Simulation summary

1. Sr₃Fe₂AlO₈ in Pmmm, double counting: fixed, kelvin: 600: PBEsol+DMFT at 600 K with a fixed double counting, paramagnetic DMFT-calculated electronic gap of the paramagnet 0.0 eV, largest long-time local moment (z component, paramagnetic DMFT) 3.6 μB, largest instantaneous local magnetic moment along one axis from DMFT 3.75 μB
2. AgMo₆Te₆ in C2/m: PBE atomic volume 28 Å³/atom; vs experiment: volume = 24.63 Å³/atom (diffraction)
3. Mg₄Mn₂TiO₈ in I4/mmm: r2SCAN+U atomic volume 11 Å³/atom
4. BiTeBr in P3m1: evGW0 from PBE minimum direct band gap (evGW0) 1.95 eV; vs experiment: smallest direct gap = 0.5 eV (295 K, absorption edge)
5. LuAgCu₄S₄ in P2/c: HSE06 heat of formation -0.7 eV/atom
6. RhVO₄ in Pnc2: G0W0 with the Bethe-Salpeter equation (from r2SCAN) lowest direct exciton energy (G0W0+BSE) 0.90 eV, computed exciton binding energy included in the optical gap 0.09 eV
7. WO₂Cl in Imm2: r2SCAN volumetric mass density 5.74 g/cm^3, decomposition energy ΔE_d (compound minus competing phases) 91 meV atom⁻¹, cohesive energy 5.56 eV/atom
8. Sr₂CuO₂Cl₂ in I4/mmm: r2SCAN volumetric mass density 4.58 g/cm^3, cohesive energy 4.63 eV/atom
9. Li₅Sn in P6/mmm: r2SCAN volumetric mass density 2.33 g/cm^3, decomposition energy ΔE_d (compound minus competing phases) 29 meV atom⁻¹, cohesive energy 2.17 eV/atom, density of states at the Fermi level 0.42 per eV per atom
10. Cr(SO₄)F in P4/n: r2SCAN+U atomic volume 11 Å³/atom
11. Hf₃TaFe₇Be in P3m1: r2SCAN heat of formation -0.2 eV/atom
12. Gd₃MgN in Pm3̄m: r2SCAN largest atomic magnetic moment 7.06 μB, saturation magnetisation μ_0M_s 2.21 T, unsigned degree of spin polarisation at E_F 37 %, FM stabilisation energy against the most favourable competing order 10 meV per magnetic atom
13. Rb₄Ti₃F₁₂ in I4/mmm: r2SCAN+U (remark: the magnetic order is undecided) net spin moment 0.1 μ_B/atom
14. Cs3Ca2Cl7 in I4/mmm: r2SCAN atomic volume 34 Å³/atom
15. Mg(ClO4)2 in P-1: r2SCAN+rVV10 computed energy band gap 6.3 eV
16. SbAsS₃ in P2₁/c: r2SCAN computed energy band gap 2.2 eV; vs experiment: SbAsS3 (amorphous): optical gap = 1.93 eV (film, 298 K, indirect allowed Tauc fit, as-prepared, optical transmission)